At the HISS level, the (100) Ba2MgP2 surface (Cmc21) (8.9 Å film) shows a calculated direct band gap of 1.351 eV.
At the HSE06@PBE level, scheelite-type CaMoO4 (I41/a) shows a calculated direct band gap of 5.234 eV. Experimentally, it has a band gap of 4.76 eV (single crystal, optical absorption edge).